crystal & symmetry & theory & result & measured \\
\hline
NbSiC₂ & No. 186 & PET-OMAD-S (machine-learned potential) & GH 76.01 GPa; polycrystalline Young's modulus (Hill) 201.4 GPa; c11 324.0 GPa; c12 99.34 GPa; c13 138.3 GPa; c33 331.6 GPa & - \\
Cs₂Rb₂PBr & No. 166 & PET-MAD-S 1.6 (machine-learned potential) & GH 3.77 GPa; polycrystalline Young's modulus (Hill) 9.91 GPa; c11 16.98 GPa; c12 8.47 GPa; c13 6.19 GPa; c33 9.47 GPa & - \\
ordered AgGa₀.₅Al₀.₅O₂ & No. 164 & GGA-PBEsol & GH 55.69 GPa; polycrystalline Young's modulus (Hill) 150.0 GPa; c11 269.9 GPa; c12 88.19 GPa; c13 80.03 GPa & - \\
strontium silver copper oxide Sr₄AgCuO₈ & No. 12 & MACE-MPA-0 (machine-learned potential) & GH 47.97 GPa; polycrystalline Young's modulus (Hill) 124.1 GPa & - \\
HfSeS & No. 164 & PBE+D3(BJ) & GH 27.24 GPa; polycrystalline Young's modulus (Hill) 65.87 GPa; c11 128.8 GPa; c12 23.52 GPa; c13 9.17 GPa & - \\
strontium hafnium ruthenium silicide SrHfRu₂Si₂ & No. 99 & MACE-MPA-0 (machine-learned potential) & GH 40.64 GPa; polycrystalline Young's modulus (Hill) 105.7 GPa; c11 169.9 GPa; c12 71.32 GPa; c13 61.87 GPa; c33 99.02 GPa & - \\
Ga3Al2Sb3Bi2 & R3m & PET-OMat-S (machine-learned potential) & GH 25.19 GPa; polycrystalline Young's modulus (Hill) 62.48 GPa; c11 77.40 GPa; c12 23.50 GPa; c13 18.63 GPa; c33 84.22 GPa & - \\
SnCSi₂O₈ & No. 5 & MACE-MPA-0 (machine-learned potential) & GH 30.25 GPa; polycrystalline Young's modulus (Hill) 69.56 GPa & - \\
wurtzite InN & No. 186 & SevenNet-l3i5 (machine-learned potential) & GH 50.50 GPa; polycrystalline Young's modulus (Hill) 133.7 GPa; c11 197.1 GPa; c12 99.00 GPa; c13 82.71 GPa; c33 214.9 GPa & C12 = 104 GPa (wurtzite, 300 K); InN (P63mc): C11 = 225 GPa (film, grazing-incidence inelastic x-ray scattering), C13 = 108 GPa (film, grazing-incidence inelastic x-ray scattering), C33 = 265 GPa (film, grazing-incidence inelastic x-ray scattering) \\
Co-Cu compound CoCu₃ & No. 187 & MACE-MPA-0 (machine-learned potential) & GH 50.91 GPa; polycrystalline Young's modulus (Hill) 135.9 GPa; c11 218.6 GPa; c12 132.2 GPa; c13 72.81 GPa; c33 246.3 GPa & - \\
Ag-Pd-Ni-Sn compound Ag₄PdNiSn₂ & No. 6 & MACE-MPA-0 (machine-learned potential) & GH 20.52 GPa; polycrystalline Young's modulus (Hill) 56.87 GPa; ν (Hill average) 0.386; polycrystalline longitudinal sound velocity 3.365 km s⁻¹; isotropic aggregate VS 1.452 km s⁻¹; Debye temperature (elastic) 187.1 K & - \\
cubic PbTiO3 & Pm-3m & PET-OMAD-S (machine-learned potential) & GH 91.62 GPa; polycrystalline Young's modulus (Hill) 234.2 GPa; c11 294.8 GPa; c12 116.6 GPa; c44 93.35 GPa & C11 = 234 GPa (cubic paraelectric, 783 K), C44 = 62 GPa (cubic paraelectric, 783 K); PbTiO3 (P4mm): Young's modulus = 81 GPa (298 K) \\